Simulation summary

HSEsol run on cubic RbBH4 (space group F-43m) finished: calculated smallest valence-to-conduction band separation at the same k-point = 7.28 eV
DD-r2SCANH with spin-orbit coupling run on wurtzite ZnS (space group P63mc), on the r2SCAN structure finished: calculated smallest valence-to-conduction band separation at the same k-point = 4.00 eV; vs measured: band gap = 3.91 eV (2H, 2 K, gap at Gamma)
mBJ run on triclinic RuP4, on the r2SCAN structure finished: calculated smallest valence-to-conduction band separation at the same k-point = 1.65 eV; vs measured: band gap = 0.64 eV (h, triclinic, powder, 400 to 550 K, thermal gap, twice the resistivity activation energy, resistivity vs temperature)
HSE06 run on perite PbBiO2Cl finished: calculated smallest valence-to-conduction band separation at the same k-point = 3.17 eV; vs measured: optical gap = 2.45 eV (at an unstated temperature, by diffuse reflectance, on a powder)
r2SCANh run on C40 CrSi2 (space group P6_222) finished: calculated smallest valence-to-conduction band separation at the same k-point = 1.48 eV; vs measured: smallest direct gap = 0.67 eV (optical absorption)
DD-RSH-CAM with spin-orbit coupling run on Cs2Hg6S7 (space group P4_2nm), on the r2SCAN+rVV10 structure finished: calculated smallest valence-to-conduction band separation at the same k-point = 1.95 eV; vs measured: band gap = 1.63 eV (single crystal, direct, undoped)
PBE0 run on SbSBr (space group Pnma) finished: calculated smallest valence-to-conduction band separation at the same k-point = 3.17 eV; vs measured: band gap = 2.2 eV
r2SCAN0 run on Bi2Fe4O9 (space group Pbam), on the r2SCAN+U structure finished: calculated smallest valence-to-conduction band separation at the same k-point = 5.07 eV; vs measured: Bi2Fe4O9 (Pbam): smallest direct gap = 2.8 eV (film, optical)
HSE06+D3 run on cubic SrCl2 finished: calculated smallest valence-to-conduction band separation at the same k-point = 6.81 eV; vs measured: band gap = 7.5 eV (Cl K and L2)
r2SCANh run on vacancy-ordered double perovskite Cs2TeBr6 (space group Fm-3m) finished: calculated smallest valence-to-conduction band separation at the same k-point = 2.96 eV
r2SCAN run on Tl6SI4 (space group P4/mnc) finished: calculated smallest valence-to-conduction band separation at the same k-point = 1.98 eV; vs measured: band gap = 2.04 eV (direct)
r2SCAN+U run on Sr2CuO2Cl2 (space group I4/mmm) finished: calculated smallest valence-to-conduction band separation at the same k-point = 1.94 eV
B3LYP run on Na2ZnSn2S6 (space group Fdd2) finished: calculated smallest valence-to-conduction band separation at the same k-point = 2.99 eV; vs measured: band gap = 2.71 eV (orthorhombic)
PBE+D3 run on gray Se finished: calculated smallest valence-to-conduction band separation at the same k-point = 0.54 eV; vs measured: smallest direct gap = 1.95 eV (at an unstated temperature)
BEEF-vdW run on Ba3Dy2P4S16 (space group Pbcn) (remark: 4f levels left out) finished: calculated smallest valence-to-conduction band separation at the same k-point = 2.50 eV
DD-r2SCANH with spin-orbit coupling run on Pb2Nb2O3(SeO3)4 (space group C2/c), on the r2SCAN structure finished: calculated smallest valence-to-conduction band separation at the same k-point = 4.74 eV